Calculated properties

According to PBE, Fe2CoNi (space group P4/mmm) (ε_[100] = -2.25%, uniaxial) has a magnetization M of 1.73 μB/atom.
According to HSE06, CrCoBr4 (space group Cmmm) (at 6 GPa) has a magnetization M of 0.17 μB/atom.
At the LDA level, CoAu2Ag (space group Pmm2) ((001) in-plane biaxial strain of +0.5%) shows a calculated band gap of 0.00 eV.
According to LDA, wurtzite InP has a hole effective mass (harmonic mean over directions) of 0.145 m_e. As measured, InP (P63mc) has a hole mass of 0.81 m_e (nanostructure, along c, magneto-photoluminescence up to 29 T).
At the RPBE level, Sn3SiC4 (space group P-43m) (+1% biaxial strain in (001), no Poisson relaxation) (remark: doubtful: the k-points may have missed a band edge, or a crossing of bands) shows an electron effective mass m* of 0.54 m_e.
According to Stillinger-Weber (force field), HgZnS2 (space group P63mc) (ε_[1-100] = +0.75%, uniaxial) has an E_strained − E_unstrained of 0.344 meV/atom and an axial stress under uniaxial loading (tensile positive) of 0.623 GPa.
At the PBEsol level, CrMoO6 (space group P4/mmm) (at 2.5 GPa) (remark: doubtful) shows an atomic volume of 12.5 Å³ per atom.
At the PBE level, Hf2ZrCN2 (space group C2/m) (C2/m order) shows a formation energy of -1.56 eV atom⁻¹.